Computed values

We ran r²SCAN+rVV10 on tetragonal SnBe8Hg7Te16 (space group P-4) and found that its volume is 28.1 Å³ per atom.
We ran r²SCAN+rVV10 on trigonal Ir9La4Si2 (space group P-3m1) and found that its volume is 18.0 Å³ per atom.
When trigonal Ta9Cr3S16 (space group P-3m1) is calculated with r²SCAN, the volume is 17.4 Å³ per atom.
We ran r²SCAN+D4 on HfSe5 (space group Cmcm) and found that its volume is 26.3 Å³ per atom.
We ran r²SCAN on monoclinic Al6MgO10 (space group Cm) and found that its volume is 9.3 Å³ per atom.
When Li2LuHfN3 (space group R3m) is calculated with r²SCAN, the volume is 10.9 Å³ per atom.
We ran r²SCAN on tetragonal Ta2ScN (space group I4/mmm) and found that its volume is 15.0 Å³ per atom.
We ran r²SCAN on hexagonal V3CuO9 (space group P-6c2) and found that its volume is 16.7 Å³ per atom.
When trigonal Sc2Zr3HgB8Bi (space group P3m1) is calculated with r²SCAN, the volume is 13.0 Å³ per atom.
We ran r²SCAN on trigonal Ti5Hf12N18 (space group P-3m1) and found that its volume is 11.4 Å³ per atom.
When Zr3Pb2C2 (space group R-3m) is calculated with r²SCAN, the volume is 19.0 Å³ per atom.
We ran r²SCAN+rVV10 on tetragonal SnSe2 (tin(IV) selenide) (space group I-42d) and found that its volume is 30.5 Å³ per atom. Experimentally, SnSe2 (P-3m1) has a volume of 25.73 Å³/atom (diffraction).